Calculated properties

As measured, GaSe (P63/mmc) has a volume of 24.24 Å³/atom (diffraction). When the gallium selenide GaSe (C2/m, #12) is calculated with r²SCAN+D3(BJ), the cell volume per atom is 25.1 A^3/atom. When the (010) surface of SnSi3 (Fmm2) (4.8 Å film, hydrogen-capped) is calculated with rSCAN, the ionization potential is 5.20 eV. We ran PET-OMat-S (machine-learned potential) on the (001) surface of rock-salt PbSe (Fm-3m) (15.4 Å film) and found that its E_surf is 0.18 J/m^2. As measured, MgSiO3 (enstatite, Pbca) has a band gap of 8.8 eV (300 K, normal-incidence specular reflectance). When MgSiO3 (P-1, #2) is calculated with PBE0, the calculated maximum gap around the Fermi energy is 7.053 eV and the calculated highest occupied to lowest unoccupied eigenvalue gap is 7.053 eV. We ran GGA-PBEsol on the (11-20) surface of layered LiCoO2 (R-3m) (8.4 Å film) and found that its average nearest-neighbor distance is 1.895 Å, its vertical distance between the film's topmost and bottommost nuclei is 6.892 Å and its shortest interatomic distance is 1.839 Å. When a neutral As vacancy (site 4 of 4) in Al4PAs3 (Cm) (32-atom cell) is calculated with GGA-PBEsol (remark: doubtful), the net spin magnetization integrated over the cell is 0.333 μ_B and the largest single-site spin moment (m_max) is 0.107 μ_B. We ran r²SCAN on a Nb substitutional on Ti (NbTi) in TiO2-II (25% Nb substitution) and found that its net spin magnetization integrated over the cell is 1 μ_B and its largest single-site spin moment (m_max) is 0.270 μ_B. We ran GGA-PBEsol on ordered Hf0.5Zr0.5GeO4 (I-4, #82) and found that its calculated band gap is 4.04 eV. We ran PBE+D3(BJ) on an ultrathin sheet of ordered In0.5Ga0.5Se (P6_3mc, #186) (1-layer) and found that its cleavage energy is 0.30 J/m^2. We ran PET-OMat-S (machine-learned potential) on a neutral missing Nb atom (VNb) (site 4 of 4) in tantalum niobium phosphide TaNb2P3 (Cm, #8) (36-atom supercell, referenced to the pure elements) and found that its defect formation enthalpy ΔHf is 3.65 eV. When the (100) surface of intermetallic PtCuAl4 (I422, #97) (slab thickness = 9.2 Å) is calculated with GGA-PBE, the E_surf is 1.29 J/m^2. When an As substitutional on Si (AsSi) in orthorhombic IrSi (1 out of 16) is calculated with PET-OMat-S (machine-learned potential), the energy of substitution is 0.96 eV. We ran GGA-PBE on a Br substitutional on S (BrS) in a sheet of WSSe (1 out of 12) and found that its calculated maximum gap around the Fermi energy is 1.530 eV and its calculated highest occupied to lowest unoccupied eigenvalue gap is 0.000 eV. We ran r²SCAN+rVV10 on the (11-20) surface of RbPb2AsBr2 (P-6m2, #187) (slab thickness = 6.4 Å) and found that its electron affinity is 3.81 eV. When the (100) surface of palladium nickel germanide PdNiGe (P4/nmm, #129) (slab thickness = 7.2 Å) is calculated with GGA-PBE, the work function Φ is 4.43 eV. We ran PBE+rVV10L on a (100) surface slab of ordered Sn0.5Si0.5 (~11 Å thick, outermost Si replaced by Al) and found that its work function Φ is 4.24 eV. We ran BLYP on ZrV2H4 (I41/a) and found that its near-Fermi-level density of states (DOS, window half-width ≈ 0.4 eV) is 0.542 states/eV per atom. We ran GGA-PBE on a neutral missing C atom (Va(C)) (next to 1 Al and 3 V) in aluminum vanadium carbide AlVC2 (P3m1, #156) (cell size N_atoms = 32) and found that its near-Fermi-level density of states (DOS, window half-width ≈ 0.4 eV) is 0.280 states/eV per atom. We ran GGA-PBEsol on Ba2ReGeO6 (P-3m1, #164) and found that its near-Fermi-level density of states (DOS, window half-width ≈ 0.4 eV) is 0.206 states/eV per atom, its spin polarisation near the Fermi level is 44.10 % and its largest single-site spin moment (m_max) is 1.877 μ_B. When ordered Mg0.25Zn0.75F2 (Immm, #71) is calculated with r²SCAN, the lattice parameter a is 6.216 Å, the b-axis length is 6.619 Å and the cell parameter along the c axis is 6.629 Å. We ran GGA-PBE on the (111) surface of α-AuTi3 (slab thickness = 9.3 Å) and found that its E_surf is 1.79 J/m^2. We ran r²SCAN on the lead aluminum tantalum oxide Pb2AlTaO6 (Fm-3m, #225) and found that its bulk modulus B is 192 GPa. When Pd3Ni3Ge2Si (Pm, #6) is calculated with GGA-PBEsol, the formation energy is -0.51 eV atom⁻¹. We ran HSE on Bi7SbTe12 (R3m, #160) (remark: doubtful: it includes the strain energy of another functional's geometry) and found that its E_mix (ref. Bi2Te3 and Sb2Te3, both R-3m) is 0.001 meV/atom.